* Ba$_4$OF$_6$ (P4$_2$/nmc): diffusion Monte Carlo on cohesion (with LDA's fixed nodes, against r2SCAN) DMC correction to E$_{coh}$ -0.10 eV per atom
* Ba$_3$In$_2$O$_6$ (I4/mmm): DD-r2SCANH with spin-orbit coupling computed bandgap energy 2.96 eV [expt.: band gap = 2.8 eV (tetragonal, powder)]
* Mg$_3$PtAg$_2$ (P$\bar{3}$m1): r²SCAN weight loss as magnesium in the first decomposition step 3.3 %
* AgZn$_2$AlS$_4$ (I$\bar{4}$2m): HSE computed direct gap E$_g$^dir 3.09 eV
* ThMg$_2$Si$_2$ (P$\bar{3}$m1): r²SCAN computed bandgap energy 0.07 eV
* Mn4Al5 (C2/m), (310) surface: r²SCAN E$_{surf}$ 1.46 J/m2
* Sc2NCl (R-3m): r²SCAN net magnetization 0.00 Bohr magnetons per atom
* Cs$_3$CoBr$_5$ (Pnma): r2SCAN+U+rVV10 net magnetization 0.00 Bohr magnetons per atom
* Ba(OCN)I(101) surface (Pnma): r²SCAN E$_{surf}$ 0.31 J/m2
* TmCoCl (P-3m1): r2SCAN+rVV10 (remark: 4f moments left out; the magnetic order is undecided) net magnetization 0.36 Bohr magnetons per atom
* CaAl$_2$Sb$_2$O$_7$ (R32): HSE computed bandgap energy 4.31 eV
* La$_3$AlO$_6$ (Cmc2$_1$): r²SCAN net magnetization 0.00 Bohr magnetons per atom
* V$_8$O (P4$_2$/mnm): r²SCAN volume per atom 12.4 Å³/atom
* BaB$_2$S$_4$ (Cc): r2SCAN+rVV10 bulk modulus B$_0$ 36 GPa
* La$_3$BiO$_6$ (P2$_1$/m): r²SCAN bulk modulus B$_0$ 113 GPa
* CaMoO$_3$ (Pnma): HSE maximum on-site magnetic moment 0.98 Bohr magnetons, μ$_{0M}$ 0.00 T, energy by which FM order is favored over the best competing order -106 meV per magnetic atom
* H$_3$PO$_4$ (R3): r2SCAN+rVV10 E$_f$ -1.63 eV per atom [expt.: H3PO4 (P21/c): formation enthalpy = -1279 kJ/mol (single crystal, 298.15 K, relative to white phosphorus)]
* Sr$_4$Pd$_3$Ge (Pmm2): r²SCAN net magnetization 0.00 Bohr magnetons per atom
* Sr2GaSbS5 (Pnma), (210) surface: r2SCAN+rVV10 E$_{surf}$ 0.44 J/m2
* ZnTi$_3$N$_2$ (P6$_3$/mmc): r²SCAN E$_f$ -1.40 eV per atom
* Mg$_3$GaN(221) surface (Pm$\bar{3}$m): r²SCAN E$_{surf}$ 1.11 J/m2
* ZrCrMn(110) surface (Pm): r²SCAN E$_{surf}$ 2.02 J/m2
* Ca$_3$Pd$_4$Si$_4$ (Immm): r²SCAN volume per atom 18.1 Å³/atom
* CdBeO$_2$ (I$\bar{4}$2d): r²SCAN shear modulus 61 GPa, tensile modulus 162 GPa
* (N$_2$H$_6$)(AsF$_3$)F$_2$ (Pnn2): diffusion Monte Carlo on cohesion (with LDA's fixed nodes, against r2SCAN) DMC correction to E$_{coh}$ 0.01 eV per atom
* Mo$_4$N$_3$(10$\bar{1}$0) surface (P6$_3$/mmc): r²SCAN work function φ 4.92 eV
* ZrSn$_4$Se$_6$ (C2/m), treated as non-magnetic: r2SCAN+rVV10 D$_{calc}$ 5.29 g/cm³, cohesive energy 3.96 eV per atom
* LiIr$_3$ (P6$_3$/mmc): r²SCAN volume per atom 13.5 Å³/atom [expt.: LiIr3 (Imm2): volume = 13.57 Å³/atom (diffraction)]
* Hf5ZrC4 (C2/m), (11-2) surface: r²SCAN work function φ 3.54 eV
* BaFe$_2$P$_2$ (I4/mmm), treated as non-magnetic: r²SCAN shear modulus 61.1 GPa, tensile modulus 152 GPa
* suolunite (Ca$_2$Si$_2$O$_5$(OH)$_2$·H$_2$O) (Fdd2): r2SCAN+rVV10 E$_f$ -2.48 eV per atom
* MnZr2Se4 (C2/m): r²SCAN net magnetization 0.00 Bohr magnetons per atom